Computed values

According to PBEsol+D3(BJ), MgCdSeTe [I212121] has a calculated smallest direct gap of 1.168 eV. According to mTASK, HgBeZn2S4 [R3m] has a calculated smallest direct gap of 2.275 eV. According to DFT-LDA, orthorhombic CsPbBr3 [Pnma] (+0.8% uniaxial strain along [001]) has a calculated smallest direct gap of 2.780 eV. According to LAK, ordered Sc0.5Al0.5N [R-3m, rhombohedral] (under an applied pressure of 8 GPa) has a calculated smallest direct gap of 3.202 eV. According to HSE06 hybrid DFT, RbSnInBr4Cl2 [C2, monoclinic] (biaxially strained by -2.4% in the (001) plane) has a calculated smallest direct gap of 3.300 eV. According to HSE06 hybrid DFT, SnSi2 [I-4m2, tetragonal] (under an applied pressure of 4 GPa) has a calculated smallest direct gap of 0.785 eV. At the SOGGA level, potassium lanthanum sulfide [R-3m, rhombohedral] (+3% uniaxial strain parallel to [1-100]) shows a calculated smallest direct gap of 2.736 eV. At the HSE06 hybrid DFT level, In2GaP3 [I-4m2] (at 2 GPa) shows a calculated smallest direct gap of 1.788 eV. Measurements on unstrained PbSe0.5Te0.5 (alloy, Fm-3m) find a band gap of 0.3 eV (300 K, optical gap). According to HSE06 hybrid DFT, ordered PbSe0.5Te0.5 [R-3m, rhombohedral] (biaxially strained by -1.5% in the (0001) plane) has a calculated smallest direct gap of 0.923 eV, an E(ε) − E(0) of 3.179 meV atom⁻¹ and an average in-plane stress (tensile positive) of -1.080 GPa. At the r2SCAN0 level, ordered Zn0.4Hg0.6Te [I-4m2, tetragonal] shows a calculated smallest direct gap of 1.468 eV. At the DSH level, CaMgS2 [Cmcm, orthorhombic] shows a calculated smallest direct gap of 4.682 eV. At the DFT-LDA level, SrPbS2 [P4/mmm, tetragonal] shows a calculated smallest direct gap of 0.632 eV. At the evGW@r2SCAN level, Sn2PtS4Se2 [C2/m, monoclinic] shows a calculated smallest direct gap of 2.235 eV. According to DFT (PBEsol), BaSrMgMoO6 [F-43m, cubic] (under an applied pressure of 5 GPa) has a calculated smallest direct gap of 2.234 eV. According to HSE06+D3(BJ), SbN [C2/m] has a calculated smallest direct gap of 2.270 eV. At the HSE06 hybrid DFT level, Cd2Zr3O8 [C2/m, monoclinic] (-1.6% uniaxial strain parallel to [001]) shows a calculated smallest direct gap of 5.038 eV.